Crystal & Space group & Case & observed & Functional & Remark & Result \\
\hline
Co3O4 & No. 227 & - & volume 9.43 Å³/atom (296 K, diffraction) & MACE-MPA-0 (machine-learned potential) & not the ground state & volume 10 Å³ per atom \\
Hf2Ta5N7 & No. 12 & - & - & r2SCAN meta-GGA & - & calculated band gap 0.0 eV \\
Nb2TiN3 & P2/m & - & - & revTPSS & doubtful: it includes the strain energy of another functional's geometry & formation energy -1.3 eV per atom \\
MnSiO4 & No. 65 & ε_biax = +0.5% in the (001) plane & - & DFT (PBE) & - & magnetic moment 0.0 μB per atom \\
Na2Si2O5 & No. 123 & ε_biax = +0.5% in the (100) plane & - & DFT (PBE) & - & energy relative to the unstrained cell -0.314 meV/atom; mean in-plane stress, positive in tension -1.426 GPa \\
Ti3S4Se2 & - & freestanding sheet & - & DFT (PBEsol) & - & density of states within about 0.2 eV of the Fermi level 0.224 states/eV per atom \\
Fe2P-type BaCl2 & - & uniaxially strained by -1% along [11-20] & - & DFT-LDA & - & hole mass (harmonic mean over directions) 1.074 m_e \\
3C-SiC & No. 216 & - & smallest direct gap 5.8 eV (3C, X5v-X1c critical point transition, assigned with band calculation, reflectivity) & HSE06@PBE & - & calculated smallest direct gap 5.756 eV \\
Rb2SrSnIBr5 & No. 47 & - & - & DFT (PBEsol) & - & lattice constant a 5.798 Å; lattice constant b 6.110 Å; lattice constant c 11.65 Å; density 3.636 g/cm³; mean distance to the nearest neighbour 3.133 Å; shortest distance from Rb to its first shell of neighbours 3.974 Å \\
ordered In0.5Al0.5Sb & No. 115 & - & - & DFT (PBEsol) & - & lowest optical phonon at the zone centre (negative if imaginary) 47.40 cm⁻¹ \\
ZrMo3N4 & No. 10 & - & - & BLYP & without LO-TO splitting & highest zone-center phonon 562 cm⁻¹ \\
NiMoAl10 & No. 149 & ε_biax = -1.5% in the (0001) plane & - & AM05 & - & density of states within about 0.4 eV of the Fermi level 0.484 states/eV per atom; energy relative to the unstrained cell 4.512 meV/atom; mean in-plane stress, positive in tension -3.448 GPa \\
Cd3Cu5 & No. 25 & - & - & DFT (PBEsol) & - & density of states within about 0.2 eV of the Fermi level 0.323 states/eV per atom \\
TiSiO4 & No. 65 & ε_biax = -2% in the (001) plane & - & MACE-MPA-0+D3(BJ) (machine-learned potential) & - & volume 9 Å³ per atom \\
HfZr2N3 & P2/m & - & - & MACE-MPA-0 (machine-learned potential) & - & bulk modulus 258 GPa \\
ordered Ge0.75Si1.25C & No. 156 & - & - & DFT (PBEsol) & - & volume 14 Å³ per atom \\
ordered HfS1.75Se0.25 & No. 156 & - & - & PBE0@PBE & - & calculated smallest direct gap 3.022 eV \\
In4ScAlN6 & No. 156 & - & - & DFT (PBEsol) & - & hole mass (harmonic mean over directions) 0.327 m_e \\
ZnIn2SiO6 & No. 87 & - & - & HSE06 hybrid DFT & - & calculated band gap 2.3 eV \\
Rb2HfF6 & No. 164 & - & - & DFT (PBE) & - & static dielectric constant 10 \\
AlGa2As3 & P3m1 & - & - & HSE03 & - & calculated band gap 1.5 eV \\
Ag & No. 63 & - & Ag (Fm-3m): volume 17.05 Å³/atom (293 K, diffraction) & GFN1-xTB (tight binding) & - & volume 20 Å³ per atom \\
In3GaSe3S & - & sheet, +1.5% biaxial strain in its plane & - & DFT-LDA & doubtful & hole mass (harmonic mean over directions) 2.565 m_e \\
La2Ni4Zn3Ge3 & No. 191 & ε_biax = +1.2% in the (0001) plane & - & SevenNet-0 (machine-learned potential) & - & energy relative to the unstrained cell 2.110 meV/atom; mean in-plane stress, positive in tension 1.625 GPa \\